Compound & Space group & System & Theory & Remark & Formation energy [eV per atom] & experiment \\
\hline
Ta6NiAs2 & P-62m & - & SevenNet-l3i5 (machine-learned potential) & - & -0.39 & - \\
UFeGa5 & P4/mmm & - & PET-OMat-S (machine-learned potential) & - & -0.27 & - \\
Bi$_2$PbO$_5$ & Cmc2$_1$ & - & MACE-MPA-0 (machine-learned potential) & - & -1.22 & - \\
BaMnFeP2O8 & R3 & - & GGA-PBEsol & not the ground state; doubtful: two programs disagree under PBEsol & -2.23 & - \\
Sc3TiAl2O9 & P-3m1 & - & r²SCAN & - & -3.16 & - \\
MgFeRh4Al2 & P4/mmm & - & DFT-LDA & doubtful: it includes the strain energy of another functional's geometry & -0.72 & - \\
Ga5Al2P4Sb3 & R3m & - & GGA-PBEsol & - & -0.20 & - \\
Au$_3$In & I4/mmm & - & GGA-PBEsol & - & -0.15 & - \\
Ta$_4$CrFe$_3$ & I4/mmm & I4/mmm atomic arrangement with 50% mixed pairs & MACE-MPA-0 (machine-learned potential) & - & -0.15 & - \\
CoPtNi$_3$Al$_3$ & P4mm & - & r²SCAN & - & -0.50 & - \\
SrWF$_6$ & P312 & - & DFT-LDA & - & -3.04 & - \\
Sc$_2$FeAl$_4$Si$_2$ & I4/mmm & - & vdW-DF-cx & - & -0.54 & - \\
FeGa2Al6 & P-62m & - & GGA-PBEsol & - & -0.14 & - \\
La$_6$AsP$_4$Bi & C2/m & - & r²SCAN & - & -1.72 & - \\
ZrVI$_6$ & P-31m & - & HSE06+D3(BJ) & doubtful: it includes the strain energy of another functional's geometry & -1.37 & - \\
Mg2As2O7 & P-1 & - & r²SCAN & - & -2.09 & - \\
Ag$_2$NiSnS$_4$ & I-4 & - & PET-OMat-S (machine-learned potential) & - & -0.23 & - \\
HfSb2 & Pnma & - & r²SCAN & - & -0.45 & - \\
HgPbSe$_2$ & P-4m2 & - & MACE-MPA-0 (machine-learned potential) & - & -0.28 & - \\
AuRhS$_2$ & P2/c & - & r²SCAN & - & -0.47 & - \\
ScTiNi & P-62m & - & WC & doubtful: it includes the strain energy of another functional's geometry & -0.32 & - \\
Tl2CuAuI6 & I4/mmm & - & r²SCAN & - & -0.49 & - \\
Y$_3$Zn$_2$Ga & P-3m1 & - & SevenNet-0 (machine-learned potential) & - & -0.48 & - \\
Pb2Cd3SnTe6 & P3m1 & - & GGA-PBEsol & - & -0.30 & - \\
ordered Sr0.5Ca0.5YO4 & Cm & - & r²SCAN & - & -2.57 & - \\
CoSc$_2$O & R-3m & - & r2SCAN+rVV10 & - & -1.56 & - \\
Sc6SiTe4S & C2/m & - & r²SCAN & - & -1.39 & - \\
scheelite-type BaMoO$_4$ & - & - & optPBE-vdW & - & -2.83 & formation enthalpy = -1548 kJ/mol (scheelite, tetragonal, powder, 298.15 K, solution calorimetry) \\
Cu$_2$HgSiS$_4$ & I-42m & - & DFT-LDA & doubtful: it includes the strain energy of another functional's geometry & -0.51 & - \\
Zr$_2$PdAuGa$_2$ & P-3m1 & P-3m1 atomic arrangement with 38% mixed pairs & GGA-PBEsol & - & -0.71 & - \\
Ca2TiO3F2 & P4/nmm & - & GGA-PBEsol & - & -3.45 & - \\
Ni2VAl & Fm-3m & - & RPA@PBEsol & doubtful: it includes the strain energy of another functional's geometry & -0.38 & - \\